| compound | space group | lab value | method | atomic volume [Å3/atom] |
|---|---|---|---|---|
| V6Co5Ir | Immm, No. 71 | - | GGA-PBEsol | 12.0 |
| TiRuAgAl | I-4m2, No. 119 | - | GGA-PBEsol | 14.8 |
| SrAg2SiTe3Se | P1, No. 1 | - | r²SCAN | 29.6 |
| dhcp iron(I) hydride | P6_3/mmc, No. 194 | - | GGA-PBEsol | 6.3 |
| Sc2Ir6B | Fm-3m, No. 225 | - | GGA-PBEsol | 14.1 |
| CdZn2HgSe3Te | Cm, No. 8 | - | PET-OMAD-S (machine-learned potential) | 26.7 |
| rutile vanadium(IV) oxide | - | volume 9.77 Å³/atom (diffraction) | r²SCAN | 9.8 |
| In2Sn2BiSb | P-4m2 | - | GGA-PBEsol | 31.9 |
| CaMgO6 | C2 | - | r²SCAN | 10.6 |
| Y3IrNi2Al3 | P-62m, No. 189 | - | AM05 | 18.1 |
| In2PbGeTe2 | Cm, No. 8 | - | r²SCAN+D3(BJ) | 34.5 |
| Sr2AsI | R-3m | - | HSE | 36.3 |
| In3Se4 | R-3m | - | r²SCAN+D3(BJ) | 25.2 |
| Sn2Ge3STe4 | Cm | - | GGA-PBEsol | 26.6 |
| CaSbF6 | R-3 | - | GGA-PBEsol | 19.4 |
| BaCaAuO2Cl | P2/m | - | GGA-PBEsol | 21.8 |